## indium gallium aluminum phosphide (In₂GaAl₂P₅) (space group Cm), under biaxial strain of +2.25% in the (100) plane
DFT (PBEsol) results
orientationally averaged effective hole mass (harmonic average): 0.246 m_0
strain energy per atom: 10.14 meV/atom
average in-plane stress (tensile positive): 3.216 GPa

## Si₂CGe (space group P3m1)
PET-OMat-S (machine-learned potential) results
cell volume per atom: 15.4 Å³/atom

## yttrium aluminum oxide (YAlO₃) (space group R-3c)
DFT (PBE) results
ρ: 5.237 g/cm³
average distance from each atom to its closest neighbor: 1.977 Å
a: 5.311 Å
unit-cell parameter c: 12.76 Å
closest interatomic contact involving aluminum: 1.912 Å
observed: YAlO3 (orthorhombic, Pnma): density 5.35 g/cm³ (single crystal, undoped)

## Lu₄TiO₄Se₄ (space group C2/m)
DFT (PBEsol) results
remark: doubtful: it includes the strain energy of another functional's geometry
heat of formation: -2.74 eV per atom

## Sn3GeS4Se4 (space group P-3m1)
HSE06@PBE results
calculated band-gap energy: 0.77 eV

## BiSbSTe₂, freestanding sheet
PW91 results
electron affinity χ: 4.35 eV

## Al2AsP (space group R3m), +1% biaxial strain in the (11-20) plane
DFT (PBEsol) results
strain energy per atom: 2.098 meV/atom
average in-plane stress (tensile positive): 1.586 GPa

## tantalum niobium carbide (Ta₈Nb₂C₅) (space group C2/m)
DFT (PBEsol) results
a: 18.88 Å
b-axis lattice constant: 3.098 Å
unit-cell parameter c: 7.287 Å
ρ: 13.73 g/cm³
average distance from each atom to its closest neighbor: 2.177 Å
lattice angle β of the conventional cell: 106.0 degrees

## intermetallic Al₃Co (space group Imm2)
revTPSS results
remark: doubtful: it includes the strain energy of another functional's geometry
heat of formation: -0.21 eV per atom
observed: Al3Co (phase not stated): formation enthalpy -36.4 kcal/mol (298 K)

## MAX-phase Zr₂InN
DFT-LDA results
density of electronic states g(E) within roughly 0.2 eV on either side of the Fermi level: 0.378 states/eV per atom

## In₃AlP₂As₂ (space group Pmm2), under biaxial strain of -3% in the (001) plane
DFT (PBE) results
strain energy per atom: 13.60 meV/atom
average in-plane stress (tensile positive): -2.827 GPa

## cadmium zinc oxide (CdZnO₂) (space group Cm), under biaxial strain of -3% in the (001) plane
r2SCAN meta-GGA results
calculated minimum direct energy gap: 0.381 eV

## W₄PI (space group P4mm)
rev-vdW-DF2 results
a: 3.217 Å
unit-cell parameter c: 10.55 Å
ρ: 13.58 g/cm³
average distance from each atom to its closest neighbor: 2.709 Å

## intermetallic AuCuPdSn (space group P3m1)
PET-OMat-S (machine-learned potential) results
cell volume per atom: 19.2 Å³/atom

## platinum telluride (PtTe) (space group R-3m), under biaxial strain of +1% in the (0001) plane
DFT (PBE) results
calculated band-gap energy: 0.00 eV
observed: unstrained PtTe (R-3m): band gap 0 eV (a metal, no gap)

## zirconium tungsten oxide (ZrWO₅) (space group Pmn2₁)
DFT (PBE) results
remark: doubtful: it includes the strain energy of another functional's geometry
heat of formation: -2.61 eV per atom

## tetragonal AgGaS₂
r2SCAN meta-GGA results
T_m: 1297 K
observed: melting point 1270 K

## bcc Bi
r2SCAN meta-GGA results
density of electronic states g(E) within roughly 0.4 eV on either side of the Fermi level: 0.639 states/eV per atom
energy difference ΔE with respect to the R-3m phase: 232.8 meV/atom

## ZnGeN2 (space group R3m), +2% uniaxial strain along [0001]
DFT (PBEsol) results
strain energy per atom: 3.869 meV/atom
uniaxial stress (+ tensile, − compressive): 5.524 GPa

## GeSiCSn (space group Pmn2₁), under uniaxial strain of +1% in the [001] direction
DFT-LDA results
strain energy per atom: 0.759 meV/atom
uniaxial stress (+ tensile, − compressive): 1.399 GPa

## manganese oxide (MnO) (space group R-3m)
DFT (PBE) results
largest local magnetic moment (spin contribution): 4.221 Bohr magnetons
observed: ordered moment 4.7 μB (NaCl type, rhombohedrally distorted, for Mn)

## yttrium gallium aluminum nitride (YGaAl₆N₈) (space group C2/m)
MACE-MPA-0 (machine-learned potential) results
softest optical mode frequency at q = 0 (negative if unstable): -134.0 cm^-1

## aluminum telluride (Al₂Te₃) (space group R3)
DFT (PBEsol) results
orientationally averaged effective hole mass (harmonic average): 0.420 m_0

## intermetallic MnFeCoNi (space group P3m1)
DFT (PBEsol) results
heat of formation: 0.00 eV per atom